DFT results

Compound, Space group, Case, Functional, Remark, Result, measured
InNiRbCl₆, "P312, #149", "(11-20) facet, film 6.3 angstroms in thickness", r2SCAN, -, largest spin moment on one atom 1.614 μB, -
IrCs₂ClBr₅, "I4mm, #107", "(100) facet, film 7.4 angstroms in thickness", LDA, -, density of states within about 0.2 eV of the Fermi level 0.953 states/eV per atom; spin polarisation near the Fermi level -61.31 %; largest spin moment on one atom 0.528 μB, -
diyttrium carbide electride, -, "(10-11) facet, film 9.1 angstroms in thickness", PBEsol, -, work function 2.76 eV, "Y2C (R-3m): work function = 2.9 eV (polycrystal, photoelectron spectroscopy)"
MgLiFrTe₂, "I-4m2, #119", -, r2SCAN, -, formation energy -1.25 eV/atom, -
In₆N₄PAs, "P3m1, #156", "neutral P(In) (site 2 of 6), relative to the pure elements, supercell of 36 atoms", r2SCAN, -, formation energy 1.29 eV, -
ScSbO₄, "P2₁/c, #14", "(001) facet, film 13.2 angstroms in thickness", r2SCAN+D3(BJ), -, electron affinity 4.39 eV, -
Ni2SnSb, Pmmn, "Al substituting for Sb, 1 in 8", vdW-DF2, doubtful: it includes the strain energy of another functional's geometry, substitution energy -0.77 eV, -
Hf3Cu, P4/mmm, "(110) surface, 6.6 Å film", MS-PBEl, doubtful: it includes the strain energy of another functional's geometry, surface energy 1.85 J/m2, -
Ir₃Cr, "Pmmn, #59", -, PET-OMat-S (machine-learned potential), -, bulk modulus 309 GPa, -
Cu₃AuPd₂, "P4/mmm, #123", -, r2SCAN, -, density of states within about 0.2 eV of the Fermi level 0.259 states/eV per atom, -
InIrZrMg, "F-43m, #216", "(110) facet, film 4.6 angstroms in thickness", HSE12s, -, calculated band gap 0.00 eV, -
InZr₂ScN, "P4/mmm, #123", "neutral v(Zr), relative to the pure elements, supercell of 30 atoms", r2SCAN, -, formation energy 1.28 eV, -
Hg₂SiS₄, "I-42m, #121", -, PET-OMat-S (machine-learned potential), -, volume 25.8 Å³/atom, -
Al₂Cu₃CoTi₂, "Pm, #6", "neutral Co(Cu) (next to 3 Al, 2 Co, 2 Cu and 2 Ti), relative to the pure elements, supercell of 32 atoms", PBEsol, -, formation energy -0.09 eV, -
WNi4, I4/m, -, HISS, -, calculated band gap 0.00 eV, -
ordered NbSe₁.₅Te₀.₅, "P-6m2, #187", "Cl(Te), 1 out of 6", rVV10, -, substitution energy -1.72 eV, -